Pd3S4 in Fd-3m, neutral S-on-Pd antisite (6-fold site), 56-atom cell; r2SCAN meta-GGA; mean outward shift of the defect site's first shell of neighbours: 0.014 Å; largest shift of a host atom: 0.059 Å
Ca2VIr3 in P63/mmc, (10-10) surface, 4.7 Å film; DFT (PBEsol); surface energy: 1.7 J/m2
nickel orthosilicate in Fd-3m, No. 227; DD-PBE0; theoretical widest gap near the Fermi level: 3.744 eV; theoretical gap between filled and empty levels: 3.744 eV; largest spin moment on one atom: 1.695 μB [experiment: Ni2SiO4 (Pnma): ordered moment = 2.03 μB (for Ni, 2 K, neutron powder diffraction)]
Ca3Mg4Y2 (0001) in P-3m1, No. 164, t_film = 10.2 Å; r2SCAN meta-GGA; work function: 2.6 eV